## TmMn2Ge2 (thulium manganese germanide) in I4/mmm, no. 139, +3% biaxial strain in the (110) plane, other dimensions held
PBEsol results
spin polarisation near the Fermi level: -81.45 %
largest spin moment on one atom: 2.172 μB
energy relative to the unstrained cell: 21.96 meV/atom
mean in-plane stress, positive in tension: 6.820 GPa
lab value: unstrained TmMn2Ge2 (I4/mmm): ordered moment = 6.63 μB (polycrystal, for Tm, 2 K, neutron powder diffraction)

## MnFe5CoGe in P2/m, +2% biaxial strain in the (100) plane
r²SCAN results
spin polarisation near the Fermi level: -32.22 %
largest spin moment on one atom: 2.979 μB
energy relative to the unstrained cell: 10.33 meV/atom
mean in-plane stress, positive in tension: 6.739 GPa